Simulation summary

According to MACE-MPA-0 (machine-learned potential), Cs2SrS2O8 [R-3m] has a formation energy of -2.17 eV/atom. At the r²SCAN level, delafossite AlCuO2 [R-3m] (+0.8% [11-20] uniaxial strain) shows a static relative permittivity of 9.1. As measured, unstrained AlCuO2 (R-3m) has a static permittivity of 5.5 (single crystal, along c, polarized infrared reflectance). According to r²SCAN, Ta2VMo3 [P4/mmm] (on the lattice of Ta2NbMo3) has an average nearest-neighbor distance of 2.771 Å and a mean V-site bond distance (CN = 8) of 2.737 Å. At the GGA-PBEsol level, monoclinic InAl2P2Bi [Cm] (remark: doubtful) shows a hole effective mass m_h* harmonically averaged over directions of 0.333 m_e.